Calculated properties

DFT-PBE predicts that Ta₂O₅ (Cmmm) (uniaxially strained by -2% along [010]) has a calculated bandgap energy of 2.15 eV. In experiments on Ta2O5 (phase not stated), the band gap is 4.0 eV (n-type).
GW (G₀W₀@PBE) predicts that anatase TiO₂ (initially C2/c) has a calculated bandgap energy of 3.58 eV. Experimentally, it has a band gap of 3.3 eV (anatase).
GFN1-xTB (tight binding) predicts that SnSi₁₁ (C222) (biaxially strained by -1.6% in the (001) plane) has a calculated bandgap energy of 0.00 eV.
HSE06@PBE predicts that monoclinic AlNbO₄ (biaxially strained by +4.5% in the (100) plane, cell otherwise fixed) has a calculated bandgap energy of 5.40 eV.
DFT-PBE gives Mo₂C (Pbcn) (biaxially strained by +2% in the (001) plane) a calculated bandgap energy of 0.00 eV. When unstrained Mo2C (Pbcn) is measured, the band gap is 0 eV (a metal, no gap).
DFT-PBEsol gives TaVO₅ (Pm) (3 GPa) a calculated bandgap energy of 0.82 eV.
r2SCAN0 gives orthorhombic perovskite CaTiO₃ (+1% [001] uniaxial strain, lateral dimensions fixed) a calculated bandgap energy of 4.91 eV. When unstrained CaTiO3 (perovskite, Pnma) is measured, the band gap is 3.49 eV (commercial sample).
DFT-HSE06 predicts that GeSSe (Cc) (-2% uniaxial strain along [001]) has a calculated bandgap energy of 2.89 eV.
DFT-PBEsol gives HfZrCN (R3m) (biaxially strained by -3.6% in the (10-10) plane) a calculated bandgap energy of 0.00 eV.
PW91 gives YB₆ (Pm-3m) (at the lattice parameters of LaB₆) a calculated bandgap energy of 0.00 eV.
PBE0@PBE predicts that ordered GaTe₀.₂₅Se₀.₇₅ (P3m1) (biaxially strained by -3% in the (0001) plane) has a calculated bandgap energy of 1.74 eV.
HSE06@PBE gives PbBr2 (P42/mnm) a calculated bandgap energy of 3.23 eV. As measured, PbBr2 (Pnma) has an optical gap of 3.93 eV (8 K, two-photon excitation spectroscopy).
optB86b-vdW predicts that Pb₂NbZrO₆ (Fm-3m) has a calculated bandgap energy of 0.00 eV.
PBE0@PBE gives KLiPdBr₄ (Pmmm) a calculated bandgap energy of 2.98 eV.
HSE06@PBE predicts that ordered CdSe₀.₂₅Te₀.₇₅ (P3m1) (biaxially strained by +2% in the (0001) plane) has a calculated bandgap energy of 1.04 eV.
rVV10 predicts that W2Mo2Te5SSe2 (Cm) (-1.2% biaxial strain in the (100) plane) has a calculated bandgap energy of 0.70 eV.
DFT (LDA) predicts that PdNiAgIn2 (P3m1) (-1.5% biaxial strain in the (0001) plane) has a calculated bandgap energy of 0.00 eV.
DFT-HSE06 gives ZrSnS4 (P2/m) (at 2 GPa) a calculated bandgap energy of 0.26 eV.
DFT (LDA) gives SnSi₂C₃ (I-4m2) (biaxially strained by +1.2% in the (001) plane) a calculated bandgap energy of 1.28 eV.
DFT-HSE06 gives AlB₂N₃ (P-6m2) (remark: doubtful: the step to a band edge, which was taken from another method's bands, may not hold here) a calculated bandgap energy of 0.00 eV.
GW (G₀W₀@PBE) gives ordered Sn₀.₂₅Si₀.₇₅ (P-4m2) (biaxially strained by -1% in the (110) plane) a calculated bandgap energy of 0.58 eV.
HSE06@PBE gives GeSiN₂O (Cc) a calculated bandgap energy of 5.49 eV.
HSE06@PBE gives SnSe (Cmcm) (uniaxially strained by -1.5% along [100]) a calculated bandgap energy of 0.67 eV. When unstrained SnSe (orthorhombic GeS type, Pnma) is measured, the band gap is 0.9 eV.
DFT-r2SCAN gives Ti3Pd3Ga2B (Amm2) a calculated bandgap energy of 0.00 eV.
DFT-PBE predicts that TiPdZn2 (P4/mmm) (+1.6% biaxial strain in the (100) plane, other dimensions held) has a calculated bandgap energy of 0.00 eV.
DFT (LDA) gives ordered Sn₀.₂₅Ge₀.₇₅ (P-6m2) (biaxially strained by -2% in the (0001) plane) a calculated bandgap energy of 0.00 eV.
DFT-PBE gives CdScS₂Cl (P2/m) (at the lattice parameters of CdGaS₂Cl) a calculated bandgap energy of 0.72 eV.
HSE06@PBE predicts that a nanosheet of ordered In₀.₅Ga₀.₅Se (+1.6% uniaxial strain along the shortest lattice vector) has a calculated bandgap energy of 2.36 eV.
DFT-HSE06 gives CdPb₂Te₃ (P-3m1) a calculated bandgap energy of 0.55 eV.
r2SCAN+D3(BJ) predicts that Mg4PbP2Bi2 (P4/mmm) has a calculated bandgap energy of 0.00 eV.
HSE06@PBE gives ordered Mg₀.₂Zn₀.₈O (P3m1) (biaxially strained by +1% in the (0001) plane) a calculated bandgap energy of 2.77 eV. In experiments on Mg0.2Zn0.8O (alloy, wurtzite, P63mc), the optical gap is 3.75 eV (film, 300 K, nominal composition, Mg fraction 0.1725 by EDX, Tauc plot of absorption).
HSE06@PBE predicts that LaYO₃ (P3m1) (biaxially strained by +1.5% in the (10-10) plane) has a calculated bandgap energy of 5.93 eV.